Computed values

formula  symmetry  case  method  result  experiment
IrBiP  P2_1/c  -  DFT-r2SCAN  ΔE_f -0.44 eV/atom  -
YNi  Pm-3m  -  DFT-PBEsol  average DOS within approximately ±0.2 eV of the Fermi level 0.661 states/eV per atom; mean Fermi velocity ⟨v_F⟩ 6.179 10⁵ m/s; orientationally averaged unscreened plasma frequency 6.057 eV; product of resistivity and electron mean free path, averaged over directions 8.333 10⁻¹⁶ Ω m²  -
WC-type molybdenum phosphide  -  +1% (11-20) biaxial strain  DFT-r2SCAN  mean atomic volume 14.6 Å³ per atom  unstrained MoP (P-6m2): volume = 14.35 Å³/atom (diffraction)
InB4PSb2As2  P1  -  r²SCAN+rVV10  mean atomic volume 17.1 Å³ per atom  -
NaZnSH  R-3m  -  DFT-HSE06  theoretical direct gap E_g,dir 3.990 eV  -
ScAl4As5  I-4  constrained to the GaAl4As5 lattice  DFT-PBEsol  theoretical direct gap E_g,dir 1.753 eV  -
Ba2BiNbO6  C2/m  +1.6% strain along the [001] axis, no transverse cell relaxation  GW (G₀W₀@r²SCAN)  theoretical bandgap energy 2.98 eV  Ba2BiNbO6 (double perovskite, R-3): band gap = 2.8 eV (film, 300 K, UV-vis-NIR absorption)
InGa2Bi3  I-4m2  -  PET-OMAD-S (machine-learned potential)  ΔE_f 0.06 eV/atom  -